First-principles data

GaAl3PSbAs2 (space group Amm2) by HSE06@PBE -> computed band gap 1.31 eV
monoclinic AlN4Sc2Y (space group P2) by GGA-PBE -> theoretical density 4.560 g/cm³, mean distance to the closest neighbouring atom 2.107 Å, a-axis lattice constant 5.497 Å, b-axis length 6.588 Å, cell length c 5.507 Å, β (conventional cell) 107.0 deg
ClInPTa, 2D form, +3% in-plane biaxial strain by rSCAN -> computed band gap 0.00 eV
hexagonal Ag3AsCa3PSb (space group P-6), -0.5% biaxial strain parallel to (0001) by GGA-PBEsol -> out-of-plane strain ε⊥ for the (0001) orientation 0.396 %
baddeleyite-type TiO2 (space group P21/c), -1.5% biaxial strain in the (010) plane by HSE03 -> computed band gap 3.28 eV; vs observed: unstrained TiO2 (anatase, I41/amd): band gap 3.2 eV (bulk)
PtCoPd6 (space group R-3m) by WC -> computed band gap 0.00 eV
trigonal PbSSe2Sn2 (space group P-3m1), -1.2% biaxial strain parallel to (11-20) by GGA-PBEsol -> V/N 25.5 Å^3/atom
trigonal AlGa7P8 (space group P3m1) by GGA-PBEsol -> V/N 20.1 Å^3/atom
orthorhombic SeTe4Zn5 (space group Imm2) by r²SCAN -> V/N 27.3 Å^3/atom
cubic BaFeO3 (space group Pm-3m), spins alternating (001) planes by GGA-PBE -> V/N 12.5 Å^3/atom; vs observed: BaFeO3 (R3m): volume 13.08 Å³/atom (293 K, diffraction)
monoclinic Co3RhRu2Ta2 (space group C2/m) by GGA-PBEsol -> a-axis lattice constant 9.097 Å, b-axis length 5.304 Å, cell length c 5.279 Å, theoretical density 13.40 g/cm³, mean distance to the closest neighbouring atom 2.633 Å, β (conventional cell) 124.8 deg
Zr2Fe3Ga (space group P63/mmc), +0.8% biaxial strain in the (10-10) plane by GGA-PBEsol -> magnetization M 0.59 μB/atom